Computed values

TiGaAl (space group P6̄m2), on the lattice of ScGaAl; hybrid DFT (HSE06); density of states within about 0.2 eV of the Fermi level 0.482 states/eV per atom; mean Fermi velocity 4.952 10⁵ m/s
Ti₂AuC (space group R3m); DFT (r2SCAN); density of states within about 0.2 eV of the Fermi level 0.975 states/eV per atom; mean Fermi velocity 1.763 10⁵ m/s; Drude plasma energy (mean over directions) 3.228 eV; Drude plasma energy (in the basal plane) 3.494 eV; Drude plasma energy (along c) 2.616 eV; resistivity times mean free path, ρλ (mean over directions) 10.96 10⁻¹⁶ Ω m²
LaCoSi (space group P4/nmm), on the lattice of YCoSi; DFT (PBEsol); density of states within about 0.2 eV of the Fermi level 0.649 states/eV per atom
ordered Sn₀.₅Ge₀.₅ (space group P3m1); DFT (PBEsol); density of states within about 0.2 eV of the Fermi level 0.153 states/eV per atom
YAsTe (space group P4/nmm); vdW-DF2; density of states within about 0.2 eV of the Fermi level 0.384 states/eV per atom
HfNbC₂ (space group R3m), on the lattice of TiNbC2; hybrid DFT (HSE06); density of states within about 0.2 eV of the Fermi level 0.355 states/eV per atom; mean Fermi velocity 4.249 10⁵ m/s
ordered Hf₀.₅Zr₀.₅Zn (space group P4/mmm); DFT (PBEsol); density of states within about 0.2 eV of the Fermi level 0.260 states/eV per atom; mean Fermi velocity 3.240 10⁵ m/s; shear modulus (Hill average) 53.04 GPa; Young's modulus (Hill average) 139.1 GPa; resistivity times mean free path, ρλ (mean over directions) 52.57 10⁻¹⁶ Ω m²; resistivity times mean free path, ρλ (in the basal plane) 52.65 10⁻¹⁶ Ω m²
PdTeSe (space group P3m1); r²SCAN+SOC; density of states within about 0.2 eV of the Fermi level 0.411 states/eV per atom; mean Fermi velocity 5.614 10⁵ m/s
MoPtAl₂ (space group P4/mmm), -2% biaxial strain in the (001) plane; HSEsol+SOC; density of states within about 0.2 eV of the Fermi level 0.373 states/eV per atom; mean Fermi velocity 3.533 10⁵ m/s; energy relative to the unstrained cell 13.74 meV/atom; mean in-plane stress, positive in tension -7.812 GPa
Sc₂IrAg (space group Fm3̄m); SCAN+rVV10; density of states within about 0.2 eV of the Fermi level 0.517 states/eV per atom; mean Fermi velocity 5.299 10⁵ m/s
HfZrP2S2 (space group Imm2); hybrid DFT (HSE06); density of states within about 0.2 eV of the Fermi level 0.119 states/eV per atom
NbIr5Al4 (space group P4/mmm); DFT (PBEsol); density of states within about 0.2 eV of the Fermi level 0.202 states/eV per atom; shear modulus (Hill average) 139.4 GPa; Young's modulus (Hill average) 354.1 GPa; elastic constant C11 452.6 GPa; elastic constant C12 140.2 GPa; elastic constant C13 180.9 GPa
white tin (Sn), +1.5% uniaxial strain along [110]; HISS+SOC; density of states within about 0.2 eV of the Fermi level 0.408 states/eV per atom; mean Fermi velocity 14.37 10⁵ m/s
Mn₃Pt (space group Pm3̄m), +3% biaxial strain in the (110) plane; DFT (PBEsol) (remark: doubtful); density of states within about 0.2 eV of the Fermi level 0.657 states/eV per atom; mean Fermi velocity 3.623 10⁵ m/s; spin polarisation near the Fermi level -15.40 %; largest spin moment on one atom 2.785 μB; energy relative to the unstrained cell -129.2 meV/atom; mean in-plane stress, positive in tension 5.813 GPa; vs expt.: Mn3Pt (Pm-3m): ordered moment 3 μB (for Mn, give or take 0.3, at 77 K, by neutron diffraction, on a powder)
Co₂Si (space group Fm3̄m), +1% biaxial strain in the (001) plane; DFT (r2SCAN); density of states within about 0.2 eV of the Fermi level 1.257 states/eV per atom; mean Fermi velocity 3.013 10⁵ m/s; spin polarisation near the Fermi level -61.42 %; largest spin moment on one atom 0.559 μB; energy relative to the unstrained cell 1.754 meV/atom; mean in-plane stress, positive in tension 2.443 GPa
RuRhPtAl3 (space group Amm2), -1.5% biaxial strain in the (001) plane; DFT (r2SCAN); density of states within about 0.2 eV of the Fermi level 0.197 states/eV per atom; energy relative to the unstrained cell 7.733 meV/atom; mean in-plane stress, positive in tension -6.321 GPa
BeAg₂SnTe₄ (space group I4̄2m), +2.25% shear strain between [100] and [001]; MS-B86bl; density of states within about 0.2 eV of the Fermi level 0.144 states/eV per atom
CdPt5As (space group P4/mmm), on the lattice of CdPt5P; r²SCAN+D3(BJ)-ATM; density of states within about 0.2 eV of the Fermi level 0.399 states/eV per atom
ordered Ta₀.₅Nb₀.₅As₀.₅P₀.₅ (space group Pmm2), -3% biaxial strain in the (001) plane; DFT (PBEsol); density of states within about 0.2 eV of the Fermi level 0.146 states/eV per atom; energy relative to the unstrained cell 35.29 meV/atom; mean in-plane stress, positive in tension -11.45 GPa
HfTa₂WC₄ (space group Pmm2); hybrid DFT (HSE06); density of states within about 0.2 eV of the Fermi level 0.257 states/eV per atom
Heusler TiNi₂Sn; optB88-vdW; density of states within about 0.2 eV of the Fermi level 0.677 states/eV per atom; mean Fermi velocity 3.125 10⁵ m/s
ScCu₅ (space group F4̄3m); WC; density of states within about 0.2 eV of the Fermi level 0.605 states/eV per atom
HgGa₄P₄Te (space group R3m); OFR2; density of states within about 0.2 eV of the Fermi level 0.056 states/eV per atom
MgLaCu2P2 (space group P-3m1); DFT (PBEsol); density of states within about 0.2 eV of the Fermi level 0.276 states/eV per atom; shear modulus (Hill average) 42.69 GPa; Young's modulus (Hill average) 111.1 GPa; elastic constant C11 214.3 GPa; elastic constant C12 68.97 GPa; elastic constant C13 58.50 GPa